Simulation summary

Formula & Symmetry & Case & Functional & Theoretical energy band gap [eV] & observed \\
\hline
Hf2NbB6 & P6/mmm & - & HSE06 & 0.00 & - \\
monoclinic CoNi$_{2}$Al$_{4}$ (100) & C2/m, No. 12 & film thickness 8.7 Å & r2SCAN & 0.00 & - \\
tetragonal Ti$_{5}$In$_{2}$Sb (100) & I4/mmm, No. 139 & film thickness 6.2 Å & WC & 0.00 & - \\
CaScAu4 & P4/mmm & - & TM & 0.00 & - \\
orthorhombic LaNiAu$_{2}$ (001) & Cmcm, No. 63 & film thickness 15.0 Å & r2SCAN+rVV10 & 0.00 & - \\
monoclinic SrP$_{2}$ & P2$_{1}$/c, No. 14 & - & sX-LDA & 0.87 & band gap = 1.3 eV (UV-vis spectroscopy) \\
CaAs2 & Pnma & (001) surface, 20.7 Å film & r2SCAN+D3(BJ)+SOC & 0.00 & - \\
orthorhombic CuSbSe & Pmn2$_{1}$, No. 31 & - & v2-sregTM & 0.00 & - \\